Simulation summary

SbN₉ (#148), external pressure of 8 GPa by PET-OMat-S+D3(BJ) (machine-learned potential) (remark: without LO-TO splitting) → highest Γ-point phonon frequency 2290 cm^-1
SrIn₂Se₄ (#97), same cell size and shape as CaIn₂Se₄ by GGA-PBEsol (remark: without LO-TO splitting) → highest Γ-point phonon frequency 246 cm^-1
InSbF6 (C2/m) by r²SCAN (remark: without LO-TO splitting) → highest Γ-point phonon frequency 553 cm^-1
disodium selenate (Na₂SeO₄) (#121), same cell size and shape as Na₂TeO₄ by GGA-PBEsol (remark: doubtful: two programs disagree under PBEsol; without LO-TO splitting) → highest Γ-point phonon frequency 826 cm^-1
InAl₃P₃As (#25) by r²SCAN+D4 (remark: without LO-TO splitting) → highest Γ-point phonon frequency 453 cm^-1
CaZnBr₂ (#166) by PET-OMat-S (machine-learned potential) (remark: without LO-TO splitting) → highest Γ-point phonon frequency 224 cm^-1
HfCuSn (P63mc), -1% uniaxial strain along [1-100] by MACE-MPA-0 (machine-learned potential) (remark: without LO-TO splitting) → highest Γ-point phonon frequency 212 cm^-1
AuCu₂SbS₄ (#121), -1% [001] uniaxial strain by GGA-PBEsol (remark: without LO-TO splitting) → highest Γ-point phonon frequency 307 cm^-1
Tl₃ClBr₂ (#164) by HSE (remark: without LO-TO splitting) → highest Γ-point phonon frequency 128 cm^-1
Ba₃SrZn₂S₆ (#8) by GGA-PBEsol (remark: without LO-TO splitting) → highest Γ-point phonon frequency 296 cm^-1
SrCoSi (#129) by HSE (remark: without LO-TO splitting) → highest Γ-point phonon frequency 407 cm^-1
C15 LaCo2 (Fd-3m) by SevenNet-0 (machine-learned potential) (remark: without LO-TO splitting) → highest Γ-point phonon frequency 163 cm^-1
BAl₂N₃ (#9), (100) plane strained biaxially by -1% by GGA-PBEsol (remark: without LO-TO splitting) → highest Γ-point phonon frequency 870 cm^-1
Zn₅STe₄ (#44) by r²SCAN (remark: without LO-TO splitting) → highest Γ-point phonon frequency 294 cm^-1
Ag2InGaSe2Te2 (C2) by PET-OMAD-S+D3(BJ) (machine-learned potential) (remark: without LO-TO splitting) → highest Γ-point phonon frequency 232 cm^-1
Ga₅P₄As (#160) by PET-OMat-S (machine-learned potential) (remark: without LO-TO splitting) → highest Γ-point phonon frequency 370 cm^-1
CdAl₂SeTe₃ (#1), -1.5% [010] uniaxial strain by GGA-PBEsol (remark: without LO-TO splitting) → highest Γ-point phonon frequency 345 cm^-1
Ti₂GeN (#166) by HSE (remark: without LO-TO splitting) → highest Γ-point phonon frequency 623 cm^-1
RuSn2 (I4/mcm), +2% biaxial strain in the (110) plane by r²SCAN (remark: without LO-TO splitting) → highest Γ-point phonon frequency 214 cm^-1
RbI (P63/mmc) by PET-OMAD-S (machine-learned potential) (remark: without LO-TO splitting) → highest Γ-point phonon frequency 87 cm^-1 [lab value: RbI (Fm-3m): highest zone-centre phonon = 76 cm⁻¹ (film, far-infrared transmission)]
Ir₂SbAsSe₂ (#4), -0.75% [001] uniaxial strain by GGA-PBEsol (remark: without LO-TO splitting) → highest Γ-point phonon frequency 262 cm^-1
ReB2-type ruthenium diboride, uniaxial strain ∥ [0001]: +2%, transverse dimensions constant by r²SCAN (remark: without LO-TO splitting) → highest Γ-point phonon frequency 660 cm^-1
In₂B₄P₃Sb₃ (#156) by GGA-PBEsol (remark: without LO-TO splitting) → highest Γ-point phonon frequency 723 cm^-1
La₆In₂NO (#225) by r²SCAN (remark: without LO-TO splitting) → highest Γ-point phonon frequency 342 cm^-1
BeCdSSe (#26) by r²SCAN (remark: without LO-TO splitting) → highest Γ-point phonon frequency 569 cm^-1
ZrRuSe (#216) by GGA-PBEsol (remark: without LO-TO splitting) → highest Γ-point phonon frequency 220 cm^-1
VNb2 (Cmmm) by GGA-PBEsol (remark: without LO-TO splitting) → highest Γ-point phonon frequency 240 cm^-1
InAl3N3As (Pm) by PET-OMAD-S (machine-learned potential) (remark: without LO-TO splitting) → highest Γ-point phonon frequency 712 cm^-1
La₄N₂S₃ (#15), +1.5% [010] uniaxial strain by r²SCAN (remark: without LO-TO splitting) → highest Γ-point phonon frequency 536 cm^-1
Mo₃Cr₅ (#123) by r²SCAN (remark: without LO-TO splitting) → highest Γ-point phonon frequency 322 cm^-1
Zr₃Mg₂ (#166) by GGA-PBEsol (remark: without LO-TO splitting) → highest Γ-point phonon frequency 297 cm^-1
Mg5Sn3Se8 (R-3m) by PET-OMat-S (machine-learned potential) (remark: without LO-TO splitting) → highest Γ-point phonon frequency 236 cm^-1